Computed values

Within r2SCAN meta-GGA, RbLa2Mn2O7 in I4/mmm is found to have an E_f of -2.7 eV atom⁻¹.
Within HSE06 hybrid DFT, CaAs2O6 in P-31m is found to have an E_f of -1.8 eV atom⁻¹.
In the lab, NiSO4 (Cmcm) shows a formation enthalpy of -873 kJ/mol (powder, 298.15 K, calorimetry). orthorhombic NiSO₄ in Cmcm was studied in r²SCAN+U, where its E_f equals -1.5 eV atom⁻¹.
Within r²SCAN+rVV10, wurtz-stannite HgAg₂GeS₄ is found to have an E_f of -0.3 eV atom⁻¹.
orthorhombic NbGaI₈ in Cmcm was studied in r²SCAN+U, where its E_f equals -0.6 eV atom⁻¹.
Within HSE06 hybrid DFT, rhombohedral ordered In₀.₅Al₀.₅BO₃ in R3̄ is found to have an E_f of -2.5 eV atom⁻¹.
Within HSE06+D3, rhombohedral AlS in R3m is found to have an E_f of -1.0 eV atom⁻¹.
hexagonal InPtLa in P6̄2m was studied in GGA-PBEsol, where its E_f equals -1.0 eV atom⁻¹.